- (100) LaRhNiSnAs surface in P4/nmm, t$_{film}$ = 6.4 Å: HSE06 hybrid DFT theoretical band gap 0.0 eV
- V3Te2 in Fmmm: DFT-LDA theoretical band gap 0.0 eV
- Pt2NiCu3 in I41/amd, (001) surface, 5.5 Å film: optPBE-vdW theoretical band gap 0.0 eV
- MnFe$_{2}$Ga in Fm-3m: PBEsol+SOC (remark: not the ground state) theoretical band gap 0.0 eV
- (100) CuSn$_{4}$ surface in P4/nbm, t$_{film}$ = 9.4 Å: HSEsol+SOC theoretical band gap 0.0 eV
- Cu2CdGeSSe3 in Cm, no. 8, (010) slab, 12.0 Å thick: HSEsol theoretical band gap 1.6 eV
- Co$_{2}$Os$_{2}$Ga in Cm: r2SCAN meta-GGA theoretical band gap 0.0 eV
- (100) CsO$_{2}$Cl surface in Cmcm, t$_{film}$ = 6.5 Å: PBEsol+D3 theoretical band gap 2.7 eV
- CaAg$_{2}$Ge$_{2}$ in Fmmm: PBEsol+D3(BJ) theoretical band gap 0.0 eV
- (101) La$_{4}$YGa$_{5}$ surface in P4/mmm, t$_{film}$ = 14.4 Å: DFT-LDA theoretical band gap 0.0 eV
- ordered Na$_{0.5}$Li$_{0.5}$H$_{3}$Si$_{2}$O$_{6}$ in Cc: AK13 theoretical band gap 7.9 eV
- CeNi2As2 in P4/nmm: DFT (PBEsol) theoretical band gap 0.0 eV
- (010) ordered In$_{0.5}$Ga$_{0.5}$Sb surface in Pmc2$_{1}$, t$_{film}$ = 7.7 Å: HISS theoretical band gap 1.2 eV; vs measured: bulk In0.5Ga0.5Sb (alloy, F-43m): band gap = 0.43 eV
- (11-20) ordered Ga$_{0.5}$Al$_{0.5}$As surface in P-3m1, t$_{film}$ = 5.6 Å: r2SCAN+rVV10+SOC theoretical band gap 0.0 eV
- (110) ordered TiIn$_{0.5}$Al$_{0.5}$ surface in P4/mmm, t$_{film}$ = 6.1 Å: r2SCAN meta-GGA theoretical band gap 0.0 eV
- Pd2AgCu3, (101) film, about 8 Å thick ({310} on the underlying cubic axes), with Ni for the outermost Cu: DFT (PBEsol) theoretical band gap 0.0 eV
- (001) Sc$_{4}$BBi$_{2}$ surface in I4/mmm, t$_{film}$ = 15.0 Å: HISS+SOC theoretical band gap 0.0 eV
- Ti$_{4}$Nb$_{3}$Pt$_{2}$, (10-10)-oriented film, ~8 Å thick, indexed on the ordered crystal's axes: r2SCAN meta-GGA theoretical band gap 0.0 eV
- K2TaNbO6 in I4mm: MN15 theoretical band gap 4.9 eV; vs measured: KTa0.5Nb0.5O3 (alloy): band gap = 3.6 eV
- TiTaNbIr in F-43m, (110) surface, 8.9 Å film: HSE06 hybrid DFT theoretical band gap 0.0 eV
- HfSn$_{2}$S$_{3}$Se$_{3}$ in R3: rVV10 theoretical band gap 0.3 eV
- diindium trisulfide (In$_{2}$S$_{3}$) in Fddd, (010) surface, t$_{film}$ = 10.7 Å: HISS theoretical band gap 2.3 eV; vs measured: bulk In2S3 (β, I41/amd): band gap = 2.0 eV (direct)
- TaV$_{2}$Rh$_{3}$Ni$_{6}$ in C2/m: DFT-LDA theoretical band gap 0.0 eV
- (0001) Nb$_{3}$Se$_{4}$ surface in P6$_{3}$/m, t$_{film}$ = 5.1 Å: DFT (PBEsol) theoretical band gap 0.0 eV; vs measured: bulk Nb3Se4 (P63/m): band gap = 0 eV (a metal, no gap)